Simulation summary

Al2In2PAsSb2 in Fmm2 was studied in r2SCAN meta-GGA, where its computed band gap equals 0.62 eV.
In2AlPSb2 in Cm was studied in r2SCAN meta-GGA, where its computed band gap equals 0.66 eV.
Within HSE03, Sr2TaNO3 in Cmcm (-2.4% biaxial strain in the (010) plane) is found to have a computed band gap of 1.69 eV.
In the lab, unstrained HgSe (F-43m) shows a band gap of 0.0 eV (zero-gap material). Within r²SCANh, HgSe in Pnma (-2.25% biaxial strain in the (100) plane) is found to have a computed band gap of 0.81 eV.
In the lab, MoO3 (Pnma) shows an optical gap of 3.05 eV (approximate). MoO3 in Pnna was studied in HSE06 hybrid DFT, where its computed band gap equals 3.13 eV.
Within HISS, ZrTi5Sn2 in I4/mmm is found to have a computed band gap of 0.00 eV.
Within r²SCAN+D3(BJ), NaGaSTe in P-3m1 (constrained to the InGaSTe lattice) is found to have a computed band gap of 0.00 eV.
half-Heusler ZrRuTe was studied in WC, where its computed band gap equals 1.03 eV.
Within PBEsol+SOC, CaPdRuGe2 in I-4m2 is found to have a computed band gap of 0.00 eV.
K2TiNbO6 in Fm-3m was studied in HSE12s, where its computed band gap equals 0.00 eV.
Within DD-r²SCANH, YAl2Ga2N5 in R3m is found to have a computed band gap of 3.64 eV.
Cd3AsClI2 in Pm was studied in HSE12s, where its computed band gap equals 1.60 eV.
As measured, unstrained Zn3WN4 (Pmn21) has a band gap of 4.0 eV (powder, diffuse reflectance). Zn3WN4 in I-42m ((100) biaxial strain, ε = -2%) was studied in HSE06 hybrid DFT, where its computed band gap equals 3.20 eV.
Within HSE06 hybrid DFT, CaLuSe2 in R-3m is found to have a computed band gap of 0.00 eV.
Within MS1, GeSi2 in P3m1 (-1.2% uniaxial strain along [0001]) is found to have a computed band gap of 1.00 eV.
Measurements on unstrained CdAl2S4 (tetragonal, I-4) find a band gap of 4.2 eV (approximate). Within DD-r²SCANH, CdAl2S4 in I-4 (constrained to the CdAl2Se4 lattice) is found to have a computed band gap of 4.12 eV.
CsAlC2S6 in R-3 was studied in HSE12s, where its computed band gap equals 1.87 eV.
NaGaAs in C2/m was studied in GLLB-SC, where its computed band gap equals 0.64 eV.
scheelite-type BaWO4 in I41/a was studied in evGW0@PBEsol, where its computed band gap equals 7.44 eV.
Within HSE06 hybrid DFT, La2RuPd in Amm2 is found to have a computed band gap of 0.00 eV.
Experiment gives Bi2Ti4O11 (monoclinic, C2/c) an optical gap of 3.24 eV (powder, UV-Vis diffuse reflectance). Within DD-r²SCANH, beta-Bi2Ti4O11 is found to have a computed band gap of 3.88 eV.
hexagonal perovskite BaNiO3 ((0001) biaxial strain, ε = +2%) was studied in r²SCAN50, where its computed band gap equals 6.12 eV.
NiPt2Au9 in C2/m (+3% biaxial strain in the (001) plane, other dimensions held) was studied in HSE06 hybrid DFT, where its computed band gap equals 0.00 eV.
Within vdW-DF-cx, VWCN in R-3m is found to have a computed band gap of 0.00 eV.
Within vdW-DF2, Hf3Ti2SSe9 in P3m1 (remark: doubtful: the gap is so narrow that the bands may be crossed or inverted) is found to have a computed band gap of 0.12 eV.
Na3UO4 in I4/mmm was studied in r²SCAN+SOC, where its computed band gap equals 0.79 eV.
Within HSE06 hybrid DFT, TaNiGe in P-62m is found to have a computed band gap of 0.00 eV.
Ru3Rh2Ag in P3m1 was studied in r2SCAN meta-GGA, where its computed band gap equals 0.00 eV.
Within r²SCAN+rVV10, TiMo2NbC2 in Pm is found to have a computed band gap of 0.00 eV.
In2GaAs3 in Imm2 was studied in M06-SX, where its computed band gap equals 0.67 eV.
Within HSE06 hybrid DFT, Cd4SSeTe2 in P3m1 is found to have a computed band gap of 0.98 eV.
Within HSE06 hybrid DFT, RbMgInCl6 in P312 (constrained to the RbMgBiCl6 lattice) is found to have a computed band gap of 5.09 eV.